Simulation summary

Compound	Space group	Case	lab value	Method	Remark	Ionization energy [eV]
BiSbTe3	C2/m	sheet, 1 layer	-	DFT-LDA	-	5.35
rutile (titanium(IV) oxide)	-	(100) surface, 9.2 Å thick layer	TiO2 (P42/mnm): ionisation energy = 7.36 eV (single crystal, (001) face, photoelectron spectroscopy)	PBE+U	-	7.66
Rb$_4$HCl$_3$	No. 123	(110) surface, 12.9 Å thick layer	-	GGA-PBE	-	3.95
GaAl$_2$Sb$_3$	-	(11-20)-cut slab, ~9 Å slab cut parallel to {110} of the cubic parent structure, with As occupying the outermost Sb sites	-	HSE06@PBE	-	5.23
3C-carborundum	-	(110) surface, 10.8 Å layer with hydrogen surface passivation	-	PBE+D3	-	5.08
ilmenite zinc tin trioxide	-	(0001) surface, 18.7 Å thick layer	-	GGA-PBEsol	-	6.93
rhombohedral lanthanum aluminium oxide	-	(11-20) surface, 10.7 Å thick layer	-	r²SCAN	-	6.43
Hf$_3$ZrSe$_8$	No. 12	2D form, 2-layer	-	r²SCAN+D3(BJ)	-	5.89
In2SeS	R3m	sheet, 2 layers	-	GGA-PBE	doubtful	6.04
SnGeSe$_4$	-	2D form	-	LAK	-	6.06
W$_4$SeS$_7$	No. 160	2D form, 1L	-	r²SCAN	doubtful	5.91
MgO	Fm-3m	(110) surface, 6.0 Å film	MgO (Fm-3m): ionisation energy = 6.7 eV (MIES)	DFT-LDA	-	5.04
hafnium zirconate	No. 11	(010) surface, 7.2 Å thick layer	-	GGA-PBEsol	-	6.01
Ga$_3$As$_2$Sb	No. 119	(100) surface, 6.3 Å thick layer	-	MS2	-	4.88
corundum-type In2O3	R-3c	(0001) surface, 9.7 Å film	In2O3 (Ia-3): ionisation energy = 8.15 eV	r²SCAN	-	6.81
BiInSe$_3$	No. 160	2D form, 1L	-	revPBE+D3(BJ)	doubtful	5.69
PbZnO$_2$	No. 99	2D form, 1L	-	r²SCAN	doubtful	4.23
CuPt-ordered InGaSb$_2$	No. 160	(11-20) surface, 8.9 Å thick layer	-	MS2	-	4.68
3R-tungsten(IV) sulfide	No. 160	2D form, 2-layer	WS2 (R3m): ionisation energy = 5.74 eV (film, 1 layer)	DFT-LDA	doubtful	5.44
ditantalum pentoxide	No. 59	(010) surface, 19.7 Å thick layer	-	GGA-PBE	-	5.61
HfTiSi$_2$Te$_8$	-	2D form	-	GGA-PBE	-	4.63
InGa$_3$As$_4$	No. 8	(010) surface, 6.2 Å thick layer	-	GGA-PBE	-	5.26
Ga$_2$TeSe	No. 156	2D form, 1L	-	PBE+D3(BJ)	doubtful	5.08
Ga4Se3S	Cm	sheet, 1 layer	-	HSE06@PBE	doubtful	6.29